First-principles data

Formula; Symmetry; System; Functional; Total (electronic + ionic) dielectric constant; measured
Ba3ZrSn2O9; P4/mmm; -1.2% biaxial strain in the (001) plane; DFT-PBE; 30.2; -
aluminium niobate (AlNbO₄); Pbcn; -; DFT-r2SCAN; 78.0; AlNbO4 (C2/m): static permittivity = 12 (ceramic, microwave frequency)
BN; F-43m; -; DFT-r2SCAN; 6.9; static permittivity = 7.1 (300 K, infrared reflectivity)
CdZn3F8; C2/m; -; DFT-PBEsol; 8.3; -